Calculated properties

With PBEsol, we obtain for V₃TaO₈ [Amm2] (+1% [010] uniaxial strain) a maximum first-shell V–neighbour separation r_max of 2.027 Å and an average transverse strain of -0.438 %.
With PET-MAD-S 1.6 (machine-learned potential), we obtain for SiGe [Amm2] (-1.2% isotropic strain within the (100) plane) an energy relative to the unstrained structure of 3.005 meV atom⁻¹ and an avg. in-plane stress (+ = tension) of -1.954 GPa.
With PBEsol, we obtain for Ge₉Si₇ [Pm] (-1.2% isotropic strain within the (100) plane) an a-axis lattice constant of 6.846 Å, a cell parameter along the b axis of 3.890 Å, a cell parameter along the c axis of 12.75 Å, a volumetric mass density of 4.160 g/cc, an average nearest-neighbour interatomic distance of 2.375 Å and a distance from silicon to the closest atom in its first coordination shell of 2.332 Å.
With PBEsol, we obtain for 4H-Ge [P63/mmc] (-3% biaxial strain in the (10-10) plane) an energy relative to the unstrained structure of 19.88 meV atom⁻¹ and an avg. in-plane stress (+ = tension) of -4.926 GPa.
Calculations on InAlN₂ [Cm] (-0.75% isotropic strain within the (001) plane) with r²SCAN yield a maximum first-shell In–neighbour separation r_max of 2.182 Å.
With PBE+U, we obtain for SnEuLi [P6₃mc] an a-axis lattice constant of 9.941 Å and a cell parameter along the c axis of 7.796 Å.
Calculations on Al₂InBN₄ [P3m1] with PBE yield a calculated energy gap of 1.1 eV.
Calculations on GaP [F-43m] (on the lattice of InP) with PET-OMAD-S (machine-learned potential) yield a Voigt–Reuss–Hill shear modulus of 35.16 GPa, a polycrystalline Young's modulus (Hill) of 68.98 GPa, a C11 of 62.85 GPa, a C12 of 1.80 GPa, a C44 of 38.64 GPa and a polycrystalline Poisson's ratio ν (Hill average) of -0.019. Measurements on unstrained GaP (zincblende, F-43m) find a shear modulus of 58 GPa (isotropic polycrystal average), a Young's modulus of 142.9 GPa (isotropic polycrystal average) and a Poisson's ratio of 0.307.
With PET-OMAD-S+D3(BJ) (machine-learned potential), we obtain for AlGaAs₂ [P3m1] ((0001)-plane biaxial strain: +1.5%, cell clamped out of plane) an energy relative to the unstrained structure of 5.191 meV atom⁻¹ and an avg. in-plane stress (+ = tension) of 2.459 GPa.
With r2SCAN+SOC, we obtain for wurtzite InSb a B0 of 45 GPa. When InSb (F-43m) is measured, the bulk modulus is 48.1 GPa (single crystal, 0 K, ultrasonic pulses).
With LDA, we obtain for L12 Ir₃Hf a minimum optical phonon frequency ω_min at the Γ point (imaginary modes negative) of 138.8 1/cm.
Calculations on TiAl3-type Pd₃V (cell parameters taken from TaPd₃) with WC yield a total magnetic moment per atom of 0.2 Bohr magnetons per atom.
With mBJ, we obtain for ZnNi3O4 [R-3m] (-1% biaxial strain in the (0001) plane) a largest single-site spin moment (m_max) of 1.722 μ_B.
With TPSS, we obtain for Cd2SSe [R-3m] an atomic volume of 22 Å³ per atom.
With PBEsol, we obtain for cubic TiBaO₃ (-3.6% [111] uniaxial strain) an energy relative to the unstrained structure of 16.30 meV atom⁻¹ and an applied uniaxial stress (σ > 0 for tension) of -11.78 GPa.
Calculations on ZrSe2 [P-3m1] (-2% uniaxial strain along [1-100]) with PBE+D3(BJ) yield an atomic volume of 24 Å³ per atom.
Calculations on orthorhombic CoSb₂ (+1% [010] uniaxial strain) with PBE yield a density of states within about 0.2 eV of the Fermi energy of 0.313 states/eV per atom.
With PBE, we obtain for B2 NbRu [Pm-3m] an a-axis lattice constant of 3.171 Å, a volumetric mass density of 10.10 g/cc and an average nearest-neighbour interatomic distance of 2.746 Å. In the lab, NbRu (Pm-3m) shows a = 3.184 Å (diffraction).
Calculations on CaNi2P2 [I4/mmm] (+2.4% uniaxial strain along [001]) with MACE-MPA-0 (machine-learned potential) yield an atomic volume of 14 Å³ per atom.
Calculations on zincblende GaN with r²SCAN yield an atomic volume of 12 Å³ per atom. Measurements on GaN (P63mc) find a volume of 11.52 Å³/atom (diffraction).
Calculations on AlIn₂NSb₂ [I4̄m2] (-2% isotropic strain within the (001) plane) with PBEsol yield an a-axis lattice constant of 4.039 Å, a cell parameter along the c axis of 18.58 Å, a volumetric mass density of 5.633 g/cc, an average nearest-neighbour interatomic distance of 2.436 Å, a distance from aluminum to the closest atom in its first coordination shell of 2.610 Å and a maximum first-shell Al–neighbour separation r_max of 2.610 Å.
With r²SCAN, we obtain for Ti5TaAl2C4 [P3m1] (+2.4% biaxial strain in the (0001) plane) a density of states within about 0.4 eV of the Fermi energy of 0.301 states/eV per atom, an energy relative to the unstrained structure of 18.00 meV atom⁻¹ and an avg. in-plane stress (+ = tension) of 9.263 GPa.
Calculations on Mn2CoNiSb2 [R3m] with MACE-MPA-0 (machine-learned potential) yield an atomic volume of 17 Å³ per atom.
With PBEsol, we obtain for Li2IrGa [F-43m] (remark: without LO-TO splitting) a highest-frequency Γ mode without LO–TO splitting of 447 1/cm.